DFT results

| formula | space group | system | functional | remark | result | experiment |
|---|---|---|---|---|---|---|
| BaSrZr2O6 | P4/mmm | at 6 GPa | GW (G0W0@PBE) | - | calculated band gap Eg 4.84 eV | - |
| ordered W0.5Mo0.5S1.25Se0.75 | - | isolated sheet, +3.6% in-plane uniaxial strain perpendicular to the shortest lattice vector | DFT (LDA) | - | me* 0.37 m_0 | - |
| ordered Sn0.25Ge0.25Si0.5O2 | Cmmm | (001) plane strained biaxially by +0.8% | RPBE+D3 | - | calculated band gap Eg 2.13 eV | - |
| HfCoNiSi2 | I-4m2 | - | DFT (r2SCAN) | - | density of states N(E) averaged over approximately EF ± 0.4 eV 0.640 states/eV per atom | - |
| ZrTi2VC4 | Pmmm | -3.6% biaxial strain in (001), no Poisson relaxation | DFT (PBE) | - | density of states N(E) averaged over approximately EF ± 0.2 eV 0.295 states/eV per atom; elastic strain energy 57.22 meV/atom; mean in-plane normal stress in the tension-positive convention -25.95 GPa | - |
| TaCr2 | Fd-3m | - | DFT (PBE) | - | volume 13.9 Å³/atom | TaCr2 (P63/mmc): volume 14.11 Å³/atom (diffraction) |
| ordered Hg0.5Zn0.5S0.5Se0.5 | R3m | - | r2SCAN+D3(BJ)-ATM | doubtful: the gap is so narrow that the bands may be inverted | harmonic average of the effective mass of holes over crystal directions 0.215 m_0 | - |
| Hf2GeO6 | I4/mmm | - | SevenNet-0 (machine-learned potential) | - | formation energy -2.66 eV/atom | - |
| ordered Li0.5K0.5TaO3 | R3 | - | DFT (r2SCAN) | - | calculated smallest valence-to-conduction band gap at the same k-point 3.144 eV | - |
| ZrTi2MoN4 | R3m | - | DFT (LDA) | doubtful: it includes the strain energy of another functional's geometry | formation energy -1.80 eV/atom | - |
| FePtSb | P-62m | - | DFT (PBE) | - | net magnetic moment μ 0.90 μ_B/atom | - |
| Ga4Te2SeS | P3m1 | - | PBE+D3(BJ) | doubtful: the gap is so narrow that the bands may be inverted | harmonic average of the effective mass of holes over crystal directions 0.231 m_0 | - |
| WS3 | P4/ncc | - | DFT (r2SCAN) | doubtful: it includes the strain energy of another functional's geometry | formation energy -0.39 eV/atom | - |
| VC | P-6m2 | +1% biaxial strain in the (0001) plane | DFT (r2SCAN) | - | density of states N(E) averaged over approximately EF ± 0.2 eV 0.358 states/eV per atom; average band velocity magnitude at EF 3.615 10⁵ m/s; spin polarization ratio near the Fermi energy 12.35 %; largest local spin magnetic moment μ_spin 0.798 Bohr magnetons; elastic strain energy 3.371 meV/atom; mean in-plane normal stress in the tension-positive convention 5.805 GPa | - |
| PdCo2Ni | P21/m | -1% biaxial strain in the (100) plane | PET-OMat-S (machine-learned potential) | - | elastic strain energy 2.532 meV/atom; mean in-plane normal stress in the tension-positive convention -3.377 GPa | - |
| fluorite ZrO2 | - | - | DFT (LDA) | - | harmonic average of the effective mass of holes over crystal directions 0.706 m_0 | - |
| PbBiFeTiO6 | Imm2 | - | DFT (r2SCAN) | - | me* 1.53 m_0 | - |
| SnGe3Se2Te2 | Pm | - | rev-vdW-DF2 | - | volume 26.8 Å³/atom | - |
| Ga3Al3Sb3Bi2As | Cm | at 1.5 GPa | DFT (PBE) | - | a 7.519 Å; lattice parameter b 13.03 Å; c-axis lattice parameter 7.517 Å; theoretical density 5.488 g/cm3; avg. NN distance rNN 2.597 Å; shortest Al–neighbor distance in the first coordination shell 2.480 Å | - |
| spinel Sn3N4 | - | pressure: 9 GPa | GLLB-SC | - | me* 0.15 m_0 | - |
| CdMn3Te4 | P-3m1 | pressure: 3 GPa | optB86b-vdW | - | net magnetic moment μ 0.59 μ_B/atom | - |
| ordered Ge0.875Si0.125 | P3m1 | (0001) plane strained biaxially by -0.5% | GFN1-xTB (tight binding) | doubtful: the gap is so narrow that the bands may be crossed or inverted | calculated band gap Eg 0.11 eV | - |
| BaAl4 | I4/mmm | - | DFT (LDA) | without LO-TO splitting | highest-frequency Γ mode without LO–TO splitting 345 cm^-1 | - |
| SnC2Si9 | P3 | -1% biaxial strain in the (0001) plane | PET-OMAD-S (machine-learned potential) | - | volume 16.8 Å³/atom | - |